MnNiLi<sub>2</sub>O<sub>4</sub> in Imma by r²SCAN -> maximum local magnetic moment 2.49 Bohr magnetons, net magnetization 0.17 T, energy by which FM order is favored over the best competing order -43 meV per magnetic atom
Sr2FeO3Br in P4/nmm by GGA-PBE -> maximum local magnetic moment 3.35 Bohr magnetons, net magnetization 0.00 T, energy by which FM order is favored over the best competing order -239 meV per magnetic atom
FeMnW in Imma by r²SCAN -> maximum local magnetic moment 2.56 Bohr magnetons, net magnetization 0.00 T, magnitude of the spin polarisation of the Fermi-level density of states 0.0 %, energy by which FM order is favored over the best competing order -46 meV per magnetic atom
1T-TiLiSe<sub>2</sub> in P-3m1 by r²SCAN -> maximum local magnetic moment 0.83 Bohr magnetons, net magnetization 0.15 T, magnitude of the spin polarisation of the Fermi-level density of states 92 %, energy by which FM order is favored over the best competing order 2 meV per magnetic atom
Mn<sub>2</sub>AsF in P4/mmm by r²SCAN -> maximum local magnetic moment 3.97 Bohr magnetons, net magnetization 0.00 T, magnitude of the spin polarisation of the Fermi-level density of states 0.0 %, energy by which FM order is favored over the best competing order -150 meV per magnetic atom
Ni<sub>2</sub>BaO<sub>4</sub> in P6<sub>3</sub>22 by r²SCAN+U -> maximum local magnetic moment 1.78 Bohr magnetons, net magnetization 0.00 T, energy by which FM order is favored over the best competing order -288 meV per magnetic atom
MgMnCl4 in R-3m by r²SCAN+U+rVV10 (remark: the magnetic order is undecided) -> maximum local magnetic moment 4.49 Bohr magnetons, net magnetization 0.43 T, energy by which FM order is favored over the best competing order 0.0 meV per magnetic atom
V<sub>2</sub>CaO<sub>4</sub> in P2<sub>1</sub>/c by r²SCAN+U -> maximum local magnetic moment 1.50 Bohr magnetons, net magnetization 0.00 T, energy by which FM order is favored over the best competing order -23 meV per magnetic atom [experiment: ordered moment = 1.06 μB (antiferromagnetic low-temperature phase, for V, neutron powder diffraction)]
Cr<sub>2</sub>Mn<sub>3</sub>Se<sub>6</sub> in C2/m by r²SCAN -> maximum local magnetic moment 4.26 Bohr magnetons, net magnetization 0.00 T, energy by which FM order is favored over the best competing order -3.8 meV per magnetic atom
YMgB in P-3m1 by r²SCAN -> maximum local magnetic moment 0.12 Bohr magnetons, net magnetization 0.08 T, magnitude of the spin polarisation of the Fermi-level density of states 0.0 %, energy by which FM order is favored over the best competing order 5 meV per magnetic atom
W<sub>2</sub>RbOF<sub>5</sub> in F222 by r²SCAN+rVV10 -> maximum local magnetic moment 0.66 Bohr magnetons, net magnetization 0.00 T
Rh<sub>4</sub>V<sub>2</sub>GeAs in P4/mmm by GGA-PBE -> maximum local magnetic moment 1.22 Bohr magnetons, net magnetization 0.00 T, magnitude of the spin polarisation of the Fermi-level density of states 0.0 %, energy by which FM order is favored over the best competing order -4 meV per magnetic atom